When Mo₂InSn₃ [Fmm2, no. 42] is calculated with HSE06, the calculated VBM–CBM gap is 0.00 eV.

When HgMn₃Se₃Te [P3m1, no. 156] is calculated with PET-OMat-S (machine-learned potential) (remark: not the ground state; without LO-TO splitting), the highest phonon wavenumber at q = 0 (without LO–TO splitting) is 203 1/cm.

We ran GW (G0W0 from PBE) on HgSb₂Se₂Cl₂ [C2/m, no. 12] (+2.4% (001) biaxial strain, out-of-plane dimension fixed) and found that its calculated direct band gap is 1.795 eV.

We ran r²SCAN on BaAl₂SiSe₆ [P1, no. 1] and found that its formation enthalpy is -1.21 eV per atom.

We ran PBEsol on SnSi₅C₆ [P3m1, no. 156] and found that its static dielectric constant ε0 is 11.1.

We ran r²SCAN on VCu₃ [I4/mmm, no. 139] (in the VNi₃ lattice) and found that its magnetic moment per atom is 0.49 Bohr magnetons per atom.

We ran LDA on SiO₂ [I4̄, no. 82] (remark: doubtful: it includes the strain energy of another functional's geometry) and found that its formation enthalpy is -3.13 eV per atom. Experimentally, SiO2 (P3221) has a formation enthalpy of -910.6 kJ/mol (298.15 K, CODATA key value).

When Ba₂AgAu [P3m1, no. 156] is calculated with WC, the formation enthalpy is -0.16 eV per atom.

We ran r²SCAN on SrAgSCl [P4/nmm, no. 129] and found that its minimum optical phonon frequency ω_min at the Γ point (imaginary modes negative) is 40.97 1/cm, its relative permittivity εr (electronic contribution, averaged over directions) is 5.078 and its long-wavelength index of refraction (isotropic average) is 2.253.

When CaMg₂La [Fm3̄m, no. 225] is calculated with r²SCAN, the minimum optical phonon frequency ω_min at the Γ point (imaginary modes negative) is 140.0 1/cm.

We ran PBEsol on BaCdOSe [P63mc] and found that its minimum optical phonon frequency ω_min at the Γ point (imaginary modes negative) is 39.78 1/cm, its relative permittivity εr (electronic contribution, averaged over directions) is 5.702, its long-wavelength index of refraction (isotropic average) is 2.388 and its optical anisotropy Δn (ne − no) is -0.288.

When Sr₂H₄SeS₃ [Cm, no. 8] is calculated with CAM-B3LYP, the calculated VBM–CBM gap is 7.21 eV.

When CdVO₃ [Cmcm, no. 63] is calculated with PBEsol+SOC (remark: doubtful: the gap is so narrow that the bands may be crossed or inverted), the calculated VBM–CBM gap is 0.11 eV.

When Zr₂Zn [C2/m, no. 12] is calculated with PBEsol, the mean density of states in a window of roughly ±0.4 eV centred on EF is 0.926 states/eV per atom and the highest zone-center phonon frequency of the computed cell is 206.4 1/cm.

When GeSi₅ [I4̄m2, no. 119] (uniaxially strained by -3% along [110]) is calculated with GFN1-xTB (tight binding), the V/N is 22.1 Å³ per atom.

When Sc₄PAsBi₂ [P2/m, no. 10] (under +3.6% shear between [010] and [001]) is calculated with r²SCAN, the average nearest-neighbor distance is 2.760 angstrom, the min. P–1NN distance is 2.689 angstrom and the maximum first-shell bond length around phosphorus is 2.725 angstrom.

We ran HSE12s on Ga₄AlP₂Bi₃ [Cm, no. 8] and found that its V/N is 26.6 Å³ per atom.

When Zn₇S₆Se [R3m, no. 160] is calculated with r²SCAN, the V/N is 20.0 Å³ per atom.

When Na₂CdSnCl₆ [R3, no. 146] is calculated with r²SCAN, the effective mass of electrons is 0.78 m_e.

We ran PBEsol on MoNbAl₆ [C2/m, no. 12] and found that its formation enthalpy is -0.35 eV per atom.

We ran r²SCAN on GaAl₃P₂Sb₂ [R3m, no. 160] (remark: doubtful: differences from other cells or methods may come from unequal k-meshes, smearings or other settings; without LO-TO splitting) and found that its highest phonon wavenumber at q = 0 (without LO–TO splitting) is 436 1/cm.

When Cd₄MgZnSe₅Te [Cm, no. 8] is calculated with r2SCAN+D3(BJ), the V/N is 28.0 Å³ per atom.

We ran r²SCAN on Ta₂C [P3̄1m, no. 162] and found that its unit cell dimension a is 5.404 angstrom, its c is 4.907 angstrom, its ρ_calc is 15.01 g/cm^3 and its average nearest-neighbor distance is 2.178 angstrom. Experimentally, Ta2C (hexagonal) has a density of 14.9 g/cm³ (theoretical density).

We ran PBEsol on MgHgZnCdTe4 [Cm] (-3% biaxial strain in the (010) plane) and found that its ΔE vs. the undeformed cell is 11.03 meV per atom and its average in-plane stress (tensile positive) is -1.692 GPa.